Calculated properties

Formula  Space group  Case  Method  Remark  Result  measured
Hg2ZnSe3  P3m1  neutral Se vacancy (next to 3 Hg and 1 Zn), 24-atom cell, from the pure elements  PBEsol  -  defect formation energy 1.91 eV  -
ordered Hf0.5Ti0.5N (11-20)  P63/mmc  7.7 Å thick  optB88-vdW  doubtful: it includes the strain energy of another functional's geometry  specific surface energy 2.94 J m⁻²  -
U3O8  Cmmm  (100) surface, 3.5 Å film  r2SCAN  doubtful: the cell isn't fully relaxed  computed bandgap 0.37 eV  U3O8 (Amm2): band gap 1.89 eV (film, UV-vis spectroscopy)
zinc-blende ZnSe  F-43m  tin substitutional on selenium (SnSe), on 1 of 16 sublattice sites  HSE06  doubtful  computed widest DOS gap near the Fermi level EF 1.132 eV; net spin magnetic moment per cell 0.250 μB; largest local spin magnetic moment μ_spin 0.068 μB  undoped ZnSe (cubic, F-43m): band gap 2.8 eV
SrCu4As2  P42/mnm  -  r2SCAN+D3(BJ)  -  DOS near EF (about ±0.4 eV) 0.220 states/eV per atom  -
NbW2MoS8  Pmm2  neutral vacancy on the tungsten sublattice (VW) (site 1 of 2), 24-atom supercell, elemental reference states  r2SCAN+D3(BJ)  -  defect formation energy 6.55 eV  -
MgRhCuSn (110)  F-43m  6.7 Å thick  vdW-DF-cx  -  computed bandgap 0.00 eV  -
A15 Nb3Si  Pm-3n  -  r2SCAN+SOC  -  DOS near EF (about ±0.4 eV) 1.023 states/eV per atom  -
AgCd2AlS4  I-42m  (100) surface, 11.5 Å film  HSE06  -  computed direct gap Eg,dir 2.403 eV  -
TaW3SSe7  Cm  -  TASK  doubtful: the cell's symmetry or starting geometry may have kept it from a lower structure  DOS near EF (about ±0.4 eV) 0.220 states/eV per atom  -
Ni2Mo3O8  P63mc  niobium substitutional on molybdenum (NbMo), on 1 of 6 sublattice sites  r2SCAN  -  largest local spin magnetic moment μ_spin 1.671 μB  -
Au4AgCu2  Pbam  -  r2SCAN  -  a-axis length 5.357 Å; unit-cell edge length b 10.34 Å; c 4.196 Å  -
TaRh2 (001)  Pnma  4.1 Å thick  r2SCAN  -  DOS near EF (about ±0.2 eV) 0.630 states/eV per atom  -
BaRh3B2  P6/mmm  Au substituting for Rh, 1 in 18  HSE06  -  energy of substitution 2.22 eV  -
AuAg2In (11-20)  P-3m1  9.1 Å thick  PBEsol  -  DOS near EF (about ±0.2 eV) 0.316 states/eV per atom  -
AgZn4 (001)  C2/m  11.6 Å thick  MACE-MPA-0 (machine-learned potential)  -  specific surface energy 0.80 J m⁻²  -
In3Ga3AsSb5  Cm  -  PBEsol  -  DOS near EF (about ±0.4 eV) 0.084 states/eV per atom  -
AlBN2 (010)  Pc  16.9 Å thick  HSE06  -  computed bandgap 4.04 eV  -
Zr2TaSi2  P4/mbm  -  LDA  -  ΔEf -0.91 eV per atom  -
Hf2Ni2Au (100)  P4/mbm  10.4 Å thick  PBEsol  -  E_vac − EF 3.79 eV  -
HfVGa  -  film with its surfaces parallel to the (100) planes, thickness t ≈ 9 Å (ordered-cell indices), In substitution at the outermost Ga sites  PBEsol  -  E_vac − EF 4.12 eV  -
Mg2Cu3P (10-10)  P63/mmc  4.3 Å thick  HISS  doubtful: it includes the strain energy of another functional's geometry  specific surface energy 1.05 J m⁻²  -
orthorhombic CaZrO3  Pnma  As substituting for O (4-fold site), 1 in 24  PBEsol  -  a-axis length 5.707 Å; unit-cell edge length b 8.337 Å; c 5.605 Å; average distance from the impurity site to the 4 nearest atoms 2.661 Å; volume change per atom 4.531 %  -
Li2UMo2O10  P-1  -  HSEsol  -  computed widest DOS gap near the Fermi level EF 4.601 eV; computed energy gap between occupied and unoccupied states 4.601 eV  -
ordered Ba0.5Sr1.5CuAsO  Pm  -  SOGGA11  doubtful  average electron effective mass 0.92 m_e  -
V3B2  P4/mbm  indium substitutional on vanadium (In_{V}) (6-fold site), on 1 of 18 sublattice sites  r2SCAN  -  DOS near EF (about ±0.4 eV) 0.415 states/eV per atom  -
TaNi2Te3  -  manganese substitutional on nickel (MnNi) (9-fold site) in a sheet, on 1 of 12 sublattice sites  PBEsol  -  energy of substitution 0.95 eV  -
ordered Sc0.5Al0.5N  Pm  neutral vacancy on the nitrogen sublattice (VN) (site 1 of 8), 32-atom supercell, elemental reference states  PBEsol  -  defect formation energy 4.59 eV  -
Cu4Al3  R-3  neutral Al vacancy, 28-atom cell, Cu-rich  r2SCAN  -  defect formation energy 0.25 eV  -
BaAg4Zn4  I4/m  -  r2SCAN+SOC  -  DOS near EF (about ±0.2 eV) 0.359 states/eV per atom  -
Ir4Pt2AlCo5  I4/mmm  -  PET-OMat-S (machine-learned potential)  -  mean atomic volume 13.1 Å³ per atom  -
Ba4CaZn  P4/mmm  -  LDA  -  DOS near EF (about ±0.2 eV) 1.498 states/eV per atom  -